Calculated properties

With r2SCAN, from the Fermi surface, we obtain for tetragonal In$_{2}$S$_{4}$Tl [I-4, no. 82] a ⟨ω$_{p}$⟩ of 1.88 eV.

Calculations on monoclinic Bi$_{5}$In$_{2}$O$_{12}$ [C2/m, no. 12] with r2SCAN, from the Fermi surface yield a ⟨ω$_{p}$⟩ of 1.36 eV.

Calculations on tetragonal PSeY$_{2}$ [P4/mmm, no. 123] with r2SCAN+rVV10, from the Fermi surface yield a ⟨ω$_{p}$⟩ of 5.01 eV.

Calculations on hexagonal NbS [P-6m2, no. 187] with r2SCAN, from the Fermi surface yield a ⟨ω$_{p}$⟩ of 6.09 eV.

Calculations on rhombohedral Cu$_{3}$Ga$_{3}$Mo [R-3m, no. 166] with r2SCAN, from the Fermi surface yield a ⟨ω$_{p}$⟩ of 2.36 eV.

With r2SCAN, from the Fermi surface, we obtain for Ag2AuSb [I4/mmm] a ⟨ω$_{p}$⟩ of 7.16 eV.

Calculations on orthorhombic Au$_{6}$CdY$_{2}$ [Fmmm, no. 69] with r2SCAN, from the Fermi surface yield a ⟨ω$_{p}$⟩ of 4.49 eV.

Calculations on orthorhombic CoTe$_{2}$ [Pnma, no. 62] with r2SCAN, from the Fermi surface yield a ⟨ω$_{p}$⟩ of 2.26 eV.

Calculations on Mg4Ti5N9 [C2/m] with r2SCAN, from the Fermi surface yield a ⟨ω$_{p}$⟩ of 2.62 eV.

With r2SCAN, from the Fermi surface, we obtain for rhombohedral Ag$_{3}$Sn$_{4}$ [R-3m, no. 166] a ⟨ω$_{p}$⟩ of 7.06 eV.

With r2SCAN, from the Fermi surface, we obtain for triclinic GeK$_{3}$ [P1, no. 1] a ⟨ω$_{p}$⟩ of 1.69 eV.

Calculations on tetragonal Cu$_{4}$Zr$_{5}$ [I4/mmm, no. 139] with r2SCAN, from the Fermi surface yield a ⟨ω$_{p}$⟩ of 3.15 eV.

With r2SCAN, from the Fermi surface, we obtain for tetragonal Nb$_{5}$Si$_{3}$ [I4/mcm, no. 140] a ⟨ω$_{p}$⟩ of 2.99 eV.

Calculations on hexagonal AlC$_{2}$Nb$_{3}$ [P6$_{3}$/mmc, no. 194] with r2SCAN, from the Fermi surface yield a ⟨ω$_{p}$⟩ of 2.40 eV.

With r2SCAN, from the Fermi surface, we obtain for tetragonal CuS$_{2}$ [P-42$_{1}$m, no. 113] a ⟨ω$_{p}$⟩ of 2.99 eV.

Calculations on cubic CdIn$_{5}$S$_{8}$ [F-43m, no. 216] with r2SCAN+rVV10, from the Fermi surface yield a ⟨ω$_{p}$⟩ of 2.76 eV.

With r2SCAN+rVV10, from the Fermi surface, we obtain for rhombohedral O$_{6}$PbRe$_{2}$ [R-3m, no. 166] a ⟨ω$_{p}$⟩ of 2.93 eV.

With r2SCAN, from the Fermi surface, we obtain for tetragonal AlCu$_{5}$Zn$_{4}$ [P4/m, no. 83] a ⟨ω$_{p}$⟩ of 8.25 eV.

Calculations on orthorhombic C$_{2}$OsSc$_{2}$ [Pnma, no. 62] with r2SCAN+rVV10, from the Fermi surface yield a ⟨ω$_{p}$⟩ of 2.65 eV.

With r2SCAN, from the Fermi surface, we obtain for tetragonal PtZn$_{4}$ [I4/m, no. 87] a ⟨ω$_{p}$⟩ of 6.56 eV.

With r2SCAN, from the Fermi surface, we obtain for tetragonal Hf$_{5}$Te$_{4}$ [I4/m, no. 87] a ⟨ω$_{p}$⟩ of 2.69 eV.

Calculations on orthorhombic Te$_{3}$Y [Cmcm, no. 63] with r2SCAN+rVV10, from the Fermi surface yield a ⟨ω$_{p}$⟩ of 5.97 eV.

With PBEsol, from the Fermi surface, we obtain for hexagonal CTa [P6$_{3}$/mmc, no. 194] a ⟨ω$_{p}$⟩ of 3.19 eV. Experiment gives CTa (Fm-3m) a plasma energy of 7.9 eV (fit to optical phase data).

With r2SCAN, from the Fermi surface, we obtain for cubic CLu [Fm-3m, no. 225] a ⟨ω$_{p}$⟩ of 7.16 eV.